Calculated properties

Calculations on defect chalcopyrite MnGa2Se4 (-3.6% biaxial strain parallel to (001)) with B3LYP yield a cell volume per atom of 26 Å^3/atom. When unstrained MnGa2Se4 (I-4) is measured, the volume is 24.76 Å³/atom (diffraction). With rigid-ion Morse (force field), we obtain for Sr3Mg2CoO6 (space group C2) a cell volume per atom of 16 Å^3/atom. With PET-OMat-S (machine-learned potential), we obtain for Zr2Si3C5 (space group Imm2) a cell volume per atom of 12 Å^3/atom. With MACE-MPA-0 (machine-learned potential), we obtain for Li5Se (space group P-62m) a cell volume per atom of 17 Å^3/atom. With r²SCAN+D3(BJ), we obtain for PbS2 (space group P63mc) a cell volume per atom of 24 Å^3/atom. With HSE06, we obtain for Gd2MnNi2 (space group Immm) (remark: doubtful: it relaxed to a cell whose proportions differ from the given one's by over 8%) a cell volume per atom of 20 Å^3/atom. With PBEsol, we obtain for CdTe a cell volume per atom of 34 Å^3/atom. When CdTe (F-43m) is measured, the volume is 34.01 Å³/atom (diffraction). With r²SCAN+rVV10, we obtain for CuSc2O (space group R3m) (+3% biaxial strain parallel to (0001)) a cell volume per atom of 15 Å^3/atom. With LDA, we obtain for MgGa2SiN4 (space group Pmm2) a cell volume per atom of 11 Å^3/atom. Calculations on Rb2BeO2 (space group I4/mmm) with PBEsol yield a cell volume per atom of 20 Å^3/atom. Calculations on BAl3Sb4 (space group R3m) (at 1.5 GPa) with r²SCAN yield a cell volume per atom of 26 Å^3/atom. Calculations on FePtNi (space group I4mm) (+2.4% biaxial strain in the (110) plane) with r²SCAN yield a cell volume per atom of 13 Å^3/atom. Calculations on rock-salt ZnO (+0.5% [001] uniaxial strain) with LDA yield a cell volume per atom of 9 Å^3/atom. Measurements on unstrained ZnO (P63mc) find a volume of 11.90 Å³/atom (298 K, diffraction). Calculations on PbSb2O6-type CaSb2O6 (space group P-31m) with PBEsol yield a cell volume per atom of 13 Å^3/atom. Measurements on it find a volume of 13.27 Å³/atom (294 K, diffraction). With PET-OMat-S (machine-learned potential), we obtain for LaAu4 (space group I4/mmm) a cell volume per atom of 22 Å^3/atom. Calculations on BaCu2GeSe4 (space group I222) (+1.5% biaxial strain in the (001) plane) with rev-vdW-DF2 yield a cell volume per atom of 27 Å^3/atom.